{"formula": "MgZn2WN4", "sg": "I-42m", "xc": "DFT (r2SCAN)", "volume [Å3/atom]": 12}
{"formula": "trigonal strontium bismuth oxide SrBi2O6", "sg": "P-31m", "case": "+1.5% isotropic strain within the (10-10) plane", "xc": "SCAN+rVV10", "volume [Å3/atom]": 16, "expt.": "unstrained SrBi2O6 (P-31m): volume 15.77 Å³/atom (diffraction)"}
{"formula": "cubic rubidium yttrium ruthenium hydride RbYRuH6", "sg": "F-43m", "xc": "hybrid DFT (HSE06)", "volume [Å3/atom]": 11}
{"formula": "monoclinic ordered Si0.5Ge2.5P4", "sg": "Cc", "xc": "DFT-PBEsol", "volume [Å3/atom]": 21}
{"formula": "tetragonal Zr-In-Zn compound Zr3In2Zn", "sg": "P4/mmm", "xc": "HSEsol", "volume [Å3/atom]": 20}
{"formula": "MnTiNbAu", "sg": "P4mm", "xc": "DFT (r2SCAN)", "volume [Å3/atom]": 17}
{"formula": "orthorhombic Ti-Pt-Al compound TiPt4Al", "sg": "Cmmm", "xc": "hybrid DFT (HSE06)", "volume [Å3/atom]": 15}
{"formula": "monoclinic calcium lanthanum silver selenide CaLaAgSe3", "sg": "P21/m", "xc": "DFT (LDA)", "volume [Å3/atom]": 25}
{"formula": "orthorhombic Al2PSbO8", "sg": "Cmmm", "xc": "DFT-PBEsol", "volume [Å3/atom]": 9}
{"formula": "tetragonal Ni-Au-Cd compound Ni2AuCd", "sg": "P4/mmm", "case": "+1% strain applied along the [100] axis", "xc": "DFT (r2SCAN)", "volume [Å3/atom]": 14}
{"formula": "rhombohedral ordered Si0.5Ge0.375Sn0.125", "sg": "R3m", "xc": "hybrid DFT (HSE06)", "volume [Å3/atom]": 23}
{"formula": "orthorhombic calcium zinc silicide Ca2ZnSi", "sg": "Amm2", "xc": "DFT-PBEsol", "volume [Å3/atom]": 24}
{"formula": "tetragonal Hf2TiSiO8", "sg": "I-4m2", "xc": "DFT (r2SCAN)", "volume [Å3/atom]": 11}
{"formula": "CrSe", "sg": "P63/mmc", "xc": "hybrid DFT (HSE06)", "remark": "not the ground state", "volume [Å3/atom]": 19, "expt.": "volume 17.69 Å³/atom (diffraction)"}
{"formula": "tetragonal cadmium lead sulfide CdPbS2", "sg": "P4/mmm", "xc": "optB88-vdW", "volume [Å3/atom]": 25}
{"formula": "Cs2KRbTe2", "sg": "P-4m2", "xc": "r²SCAN+D3(BJ)-ATM", "volume [Å3/atom]": 54}
{"formula": "hexagonal Zr-In compound Zr3In", "sg": "P63/mmc", "xc": "AM05", "volume [Å3/atom]": 22, "expt.": "Zr3In (Pm-3m): volume 22.18 Å³/atom (diffraction)"}
{"formula": "tetragonal Ti-Zn-Ga compound Ti3Zn2Ga", "sg": "P4/mmm", "case": "-1.5% isotropic strain within the (001) plane", "xc": "HISS", "volume [Å3/atom]": 15}
{"formula": "orthorhombic ordered Hf0.5Zr0.25Ti0.25O2", "sg": "Cmm2", "case": "-2.4% isotropic strain within the (001) plane", "xc": "DFT-PBEsol", "volume [Å3/atom]": 12}
{"formula": "orthorhombic ordered In0.5Ga0.5As0.5Sb0.5", "sg": "Pmm2", "case": "-4.5% strain applied along the [100] axis", "xc": "DFT-PBEsol", "volume [Å3/atom]": 28}
{"formula": "CuGaSTe", "sg": "I212121", "xc": "MS-PBEl", "volume [Å3/atom]": 23}
{"formula": "rhombohedral Ca-Mg-Ga compound Ca2Mg3Ga", "sg": "R-3m", "xc": "hybrid DFT (HSE06)", "volume [Å3/atom]": 26}
{"formula": "rhombohedral niobium vanadium carbide Nb2V2C3", "sg": "R3m", "xc": "r²SCAN+rVV10+SOC", "volume [Å3/atom]": 11}
{"formula": "PbSe", "sg": "P63/mmc", "xc": "DFT (r2SCAN)", "volume [Å3/atom]": 30, "expt.": "PbSe (Fm-3m): volume 28.67 Å³/atom (298 K, diffraction)"}